{"compound": "PtFe7", "space_group": "No. 229", "method": "EAM (force field)", "G_Hill [GPa]": 87.79, "aggregate Young's modulus Y (VRH) [GPa]": 230.6, "single-crystal elastic constant C11 [GPa]": 272.8, "single-crystal elastic constant C12 [GPa]": 172.7, "single-crystal elastic constant C44 [GPa]": 127.9, "VRH Poisson's ratio": 0.314}
{"compound": "CsCl-type RuSi", "space_group": "No. 221", "method": "DFT (PBE)", "G_Hill [GPa]": 103.7, "aggregate Young's modulus Y (VRH) [GPa]": 273.8, "single-crystal elastic constant C11 [GPa]": 496.8, "single-crystal elastic constant C12 [GPa]": 131.5, "single-crystal elastic constant C44 [GPa]": 69.70, "VRH Poisson's ratio": 0.320}
{"compound": "antifluorite SnMg2", "system": "at the lattice parameters of Mg2Pb", "lab value": "unstrained SnMg2 (Fm-3m): shear modulus 34.2 GPa (single crystal, isotropic average of measured single-crystal elastic constants), C11 82.4 GPa (300 K), C12 20.8 GPa (sound velocities), C44 36.6 GPa (sound velocities)", "method": "DFT (PBEsol)", "G_Hill [GPa]": 25.89, "aggregate Young's modulus Y (VRH) [GPa]": 62.95, "single-crystal elastic constant C11 [GPa]": 66.98, "single-crystal elastic constant C12 [GPa]": 21.83, "single-crystal elastic constant C44 [GPa]": 28.38, "VRH Poisson's ratio": 0.215}
{"compound": "NbOSe", "space_group": "Cmmm", "method": "SevenNet-0 (machine-learned potential)", "G_Hill [GPa]": 45.68, "aggregate Young's modulus Y (VRH) [GPa]": 122.4}
{"compound": "TiHfAl4C5", "space_group": "No. 160", "method": "MACE-MPA-0 (machine-learned potential)", "G_Hill [GPa]": 110.8, "aggregate Young's modulus Y (VRH) [GPa]": 281.6, "single-crystal elastic constant C11 [GPa]": 397.2, "single-crystal elastic constant C12 [GPa]": 172.5, "single-crystal elastic constant C13 [GPa]": 105.7, "single-crystal elastic constant C33 [GPa]": 307.9}
{"compound": "L10 PtPd", "method": "EAM (force field)", "G_Hill [GPa]": 63.98, "aggregate Young's modulus Y (VRH) [GPa]": 177.8, "single-crystal elastic constant C11 [GPa]": 366.3, "single-crystal elastic constant C12 [GPa]": 198.7, "single-crystal elastic constant C13 [GPa]": 241.1, "single-crystal elastic constant C33 [GPa]": 323.4}
{"compound": "B2 FeSi", "lab value": "FeSi (P213): shear modulus 116.5 GPa (ultrasonic interferometry with synchrotron X-rays), Young's modulus 310 GPa", "method": "WC", "G_Hill [GPa]": 123.4, "aggregate Young's modulus Y (VRH) [GPa]": 318.2, "energy per atom referenced to the P213 structure [meV atom⁻¹]": 10.08, "VRH Poisson's ratio": 0.289, "v_L (polycrystal) [km/s]": 7.845, "isotropic aggregate V_S [km/s]": 4.274}
{"compound": "HgAuGe8", "space_group": "No. 21", "method": "SevenNet-l3i5 (machine-learned potential)", "G_Hill [GPa]": 9.23, "aggregate Young's modulus Y (VRH) [GPa]": 26.27}
{"compound": "Fe5Co4Ni", "space_group": "P4/mmm", "method": "MACE-MPA-0 (machine-learned potential)", "G_Hill [GPa]": 92.58, "aggregate Young's modulus Y (VRH) [GPa]": 240.3, "single-crystal elastic constant C11 [GPa]": 269.9, "single-crystal elastic constant C12 [GPa]": 166.0, "single-crystal elastic constant C13 [GPa]": 163.7, "single-crystal elastic constant C33 [GPa]": 259.0}
{"compound": "BiAgPI", "space_group": "No. 160", "method": "DFT-LDA", "remark": "doubtful", "G_Hill [GPa]": 13.88, "aggregate Young's modulus Y (VRH) [GPa]": 38.55, "single-crystal elastic constant C11 [GPa]": 85.99, "single-crystal elastic constant C12 [GPa]": 48.36, "single-crystal elastic constant C13 [GPa]": 46.91, "single-crystal elastic constant C33 [GPa]": 66.41}
{"compound": "MgZnO2", "space_group": "Pmn21", "method": "DFT (PBEsol)", "G_Hill [GPa]": 43.31, "aggregate Young's modulus Y (VRH) [GPa]": 117.2}
{"compound": "Al2PtMn6", "space_group": "No. 189", "method": "PET-OMat-S (machine-learned potential)", "G_Hill [GPa]": 39.40, "aggregate Young's modulus Y (VRH) [GPa]": 94.16, "single-crystal elastic constant C11 [GPa]": 173.3, "single-crystal elastic constant C12 [GPa]": 83.29, "single-crystal elastic constant C13 [GPa]": -29.67, "single-crystal elastic constant C33 [GPa]": 116.1}
{"compound": "Cu3Ni", "space_group": "No. 221", "method": "EAM (force field)", "G_Hill [GPa]": 61.11, "aggregate Young's modulus Y (VRH) [GPa]": 158.9, "single-crystal elastic constant C11 [GPa]": 177.2, "single-crystal elastic constant C12 [GPa]": 110.3, "single-crystal elastic constant C44 [GPa]": 91.41, "VRH Poisson's ratio": 0.300}
{"compound": "SnHfSiGeO8", "space_group": "No. 119", "method": "MACE-MPA-0 (machine-learned potential)", "G_Hill [GPa]": 75.66, "aggregate Young's modulus Y (VRH) [GPa]": 201.3, "single-crystal elastic constant C11 [GPa]": 349.1, "single-crystal elastic constant C12 [GPa]": 75.04, "single-crystal elastic constant C13 [GPa]": 137.4, "single-crystal elastic constant C33 [GPa]": 402.6}
{"compound": "wurtzite InSb", "system": "under 0.5 GPa pressure", "lab value": "InSb (zincblende, F-43m) at ambient pressure: shear modulus 24.2 GPa (isotropic polycrystal average), Young's modulus 61.9 GPa (isotropic polycrystal average)", "method": "DFT (PBE)", "remark": "doubtful", "G_Hill [GPa]": 17.40, "aggregate Young's modulus Y (VRH) [GPa]": 45.43, "single-crystal elastic constant C11 [GPa]": 63.03, "single-crystal elastic constant C12 [GPa]": 32.23, "single-crystal elastic constant C13 [GPa]": 20.34, "single-crystal elastic constant C33 [GPa]": 78.98}
{"compound": "La2Ag4MgCd", "space_group": "P4/mmm", "method": "PET-MAD-S 1.6 (machine-learned potential)", "G_Hill [GPa]": 3.71, "aggregate Young's modulus Y (VRH) [GPa]": 10.91, "single-crystal elastic constant C11 [GPa]": 63.44, "single-crystal elastic constant C12 [GPa]": 58.09, "single-crystal elastic constant C13 [GPa]": 54.51, "single-crystal elastic constant C33 [GPa]": 68.51}